formula & space group & case & method & result & measured \\
\hline
BaPtF6 & R-3 & - & r²SCAN+rVV10 & D_calc 6.72 g/cm³; energy of cohesion 4.42 eV/atom & - \\
orthorhombic ScCuPb & Pnma, orthorhombic & - & DFT-r2SCAN & mean atomic volume 20.0 Å³ per atom & - \\
tetragonal ordered LiI₀.₇₅Br₀.₂₅ & I4̄2m, tetragonal & - & r²SCAN+rVV10 & mean atomic volume 30.3 Å³ per atom & - \\
HgSO4 & Pmn21 & - & r²SCANh & formation energy -1.15 eV/atom & formation enthalpy -707.4 kJ/mol (powder, standard thermochemical table) \\
triclinic MnAs₂O₅ & P1, triclinic & transition: Curie & r²SCAN+U fit to orders & θCW (fit to energies of magnetic configurations) -237 K; magnon bandwidth W from a fit to the energies of magnetic configurations 24 meV & - \\
trigonal LiMnRuBr₆ & P312, trigonal & - & r²SCAN+U+rVV10 & calculated bandgap energy 0.32 eV & - \\
tetragonal TiTaSb & I4/mmm, tetragonal & - & DFT-PBE & mean atomic volume 19.7 Å³ per atom & - \\
cubic Rb₂KAlF₆ & Fm3̄m, cubic & - & DFT-r2SCAN & D_calc 3.60 g/cm³; signed distance to the hull of all other phases (positive above) -25 meV/atom; energy of cohesion 4.57 eV/atom & density 3.554 g/cm³ (elpasolite, single crystal, 293 K, X-ray density, single-crystal X-ray diffraction) \\
perovskite HgMnO₃ & - & - & DFT-PBE & bulk modulus 179 GPa & - \\
cubic HfBe & Pm3̄m, cubic & - & DFT-r2SCAN & D_calc 10.32 g/cm³; energy of cohesion 5.19 eV/atom; DOS at EF 0.24 per eV per atom & - \\
monoclinic LiAlV₄O₆ & C2/m, monoclinic & - & r²SCAN+U & formation energy -2.40 eV/atom & - \\
pyrochlore Mn₂In₂O₇ & - & - & r²SCAN+U & formation energy -1.91 eV/atom & - \\
Na2SeO4 & Fddd & - & DFT-PBE & D_calc 3.06 g/cm³; signed distance to the hull of all other phases (positive above) -117 meV/atom; energy of cohesion 3.83 eV/atom & density 3.213 g/cm³ (orthorhombic, 290.55 K) \\
monoclinic Na₂PtS₃ & C2/m, monoclinic & - & HSEsol & calculated bandgap energy 2.04 eV & - \\
rhombohedral Mg₂AlNbO₆ & R3, rhombohedral & - & DFT-r2SCAN & formation energy -3.05 eV/atom & - \\
Ca2BrCl3 & C2 & - & r²SCAN+rVV10 & total magnetic moment per atom 0.00 μ_B/atom & - \\